First-principles data

r2SCAN+U predicts that Mn3VF8 (Cmmm) has a volume of 13 Å³/atom.
DFT (r2SCAN) predicts that KCo3Se6 (Cm) has a volume of 24 Å³/atom.
DFT (r2SCAN) gives Ba2RhIrN2 (P4/mmm) a volume of 22 Å³/atom.
HSE06+D3 gives Ca2CuO3 (#71) a volume of 12 Å³/atom. Experimentally, it has a volume of 12.56 Å³/atom (diffraction).